Crystal & Space group & System & Method & Remark & Result & measured \\
\hline
Na₃AsS₄ & #215 & - & PBEsol & without LO-TO splitting & highest Γ-point phonon frequency 412 cm⁻¹ & - \\
rosiaite-type SrSb₂O₆ & - & uniaxially strained by -2% along [0001] & PBE+D3(BJ) & - & atomic volume 15.0 A^3/atom & unstrained SrSb2O6 (P-31m): volume = 14.35 Å³/atom (294 K, diffraction) \\
Al₄PAs₂Sb & #6 & +2.4% strain along [001], no Poisson relaxation & LDA & - & strain energy 5.401 meV/atom; tension-positive uniaxial stress 3.070 GPa & - \\
SnSrTi₂O₆ & #38 & - & MACE-MPA-0 (machine-learned potential) & - & atomic volume 14.1 A^3/atom & - \\
Ta₂W₂CN & #10 & - & vdW-DF-C09 & - & density of states within about 0.2 eV of the Fermi energy 0.444 states/eV per atom & - \\
GeSi3C3Sn & Pmm2 & - & PBE & - & unit-cell edge length a 3.138 angstrom; b 7.379 angstrom; cell parameter along the c axis 4.774 angstrom; mass per unit volume 4.681 g/cm³; average nearest-neighbor distance ⟨dNN⟩ 2.028 angstrom & - \\
Ir₃Se₈ & #148 & - & PW91 & doubtful: it includes the strain energy of another functional's geometry & formation energy per atom -0.28 eV per atom & - \\
VTiCN & #123 & uniaxially strained by -2% along [001] & PBEsol & - & unit-cell edge length a 2.977 angstrom; cell parameter along the c axis 4.059 angstrom; mass per unit volume 5.763 g/cm³; average nearest-neighbor distance ⟨dNN⟩ 2.030 angstrom; minimum first-shell distance around C 2.030 angstrom; longest C bond length in the first coordination shell 2.105 angstrom & - \\
Zr₂PtSe₆ & - & freestanding sheet, with the lattice vectors of HfZr₂Se₆ & HSE06 & - & calculated energy band gap 1.45 eV & - \\
β-SiBr₄ & - & uniaxially strained by -1.5% along [001] & HSE06 & - & calculated energy band gap 5.30 eV & - \\
hexagonal GeSb₄Te₇ & - & under biaxial strain of -2.4% in the (0001) plane & HSE06@PBE & doubtful: the step to a band edge, which was taken from another method's bands, may not hold here & calculated energy band gap 0.41 eV & GeSb4Te7 (amorphous): optical gap = 0.5 eV (film, optical transmission) \\
TlGaBi₂ & #123 & - & revPBE & - & atomic volume 31.2 A^3/atom & - \\
fluorite-type LuH₂ & #225 & (111) in-plane biaxial strain of +1%, no out-of-plane cell relaxation & CHGNet 0.3.0 (machine-learned potential) & - & strain energy 1.211 meV/atom; average in-plane stress (tensile positive) 1.668 GPa & - \\
K₃Sb & #194 & - & PBEsol & - & atomic volume 41.9 A^3/atom & volume = 42.02 Å³/atom (diffraction) \\
ZrWHf₂N₄ & #164 & - & PBEsol & - & formation energy per atom -1.24 eV per atom & - \\
W₂SSeTe₂ & #156 & - & HSEsol & - & calculated energy band gap 0.64 eV & - \\
PbHgSe₂ & #166 & - & PBE & doubtful: it includes the strain energy of another functional's geometry & formation energy per atom -0.27 eV per atom & - \\
MnS & #194 & - & WC & - & net spin moment 0.00 μB/atom & - \\
Ba₂H₃NO₆ & #189 & uniaxially strained by -1% along [0001] & PBE+D4 & doubtful & direction-averaged hole mass mh (harmonic mean) 1.460 m_0 & - \\
MoReS₄ & - & freestanding sheet & PBE & - & electron work function 4.52 eV & - \\
NbSn3S8 & P-6m2 & - & PBE & - & calculated energy band gap 0.00 eV & - \\
W₃GeSi₅ & #42 & pressurized to 12 GPa & PBEsol & - & density of states within about 0.2 eV of the Fermi energy 0.083 states/eV per atom & - \\
Re₄SeTe₇ & #156 & - & PBEsol & doubtful: it includes the strain energy of another functional's geometry & formation energy per atom 0.16 eV per atom & - \\
PbSi3C3Sn & P3m1 & -1.6% biaxial strain in the (0001) plane & optB88-vdW & doubtful: the k-mesh, or the interpolation on it, may be too coarse & density of states within about 0.2 eV of the Fermi energy 0.187 states/eV per atom & - \\
VTaO₄ & #36 & - & revTPSS & doubtful: it includes the strain energy of another functional's geometry & formation energy per atom -2.40 eV per atom & - \\
SrAg₄PSb & #160 & - & PBEsol & - & formation energy per atom -0.29 eV per atom & - \\
GaPSe₄ & #82 & (001) in-plane biaxial strain of -3.6%, no out-of-plane cell relaxation & PBE & - & calculated Eg (direct) 1.811 eV & - \\
MgHgZnTe3 & Cm & - & PBEsol+D3 & doubtful: it includes the strain energy of another functional's geometry & formation energy per atom -0.34 eV per atom & - \\
Ga₂SeS & #8 & - & PBEsol+D3(BJ) & - & formation energy per atom -0.66 eV per atom & - \\
SnSiO₄ & #5 & uniaxially strained by -1% along [100] & PET-OMat-S (machine-learned potential) & - & atomic volume 18.6 A^3/atom & - \\
KAlCrO₄ & #44 & - & PBE+U & - & atomic volume 17.0 A^3/atom & - \\
Au₃Cu₃In₂Sn & #156 & - & PBE & - & mass per unit volume 10.64 g/cm³; average nearest-neighbor distance ⟨dNN⟩ 2.664 angstrom; unit-cell edge length a 4.432 angstrom; cell parameter along the c axis 10.36 angstrom; mean distance between the copper site and the 10 closest atoms 2.842 angstrom & - \\